crystal  space group  method  calculated direct band gap [eV]  lab value
trigonal Ga2SeTe  P3m1  PBE+D3  0.316  GaTe0.5Se0.5 (alloy, monoclinic, C2/m): band gap 1.8 eV (nanostructure, photoluminescence)